Calculated properties

AuBi$_{2}$I [P6$_{3}$/mmc]; DFT (r2SCAN); volume 33.7 A^3/atom
Cs$_{2}$LiLaH$_{6}$ [Fm-3m]; DFT (r2SCAN); volume 19.4 A^3/atom
Ge(SO$_{4}$)(TeO$_{3}$) [P3]; hybrid DFT (HSE06); computed band gap E$_{g}$ 5.27 eV
LaCuS$_{2}$ [P2$_{1}$/c]; hybrid DFT (HSE06); volume 20.8 A^3/atom; vs measured: volume 20.86 Å³/atom (diffraction)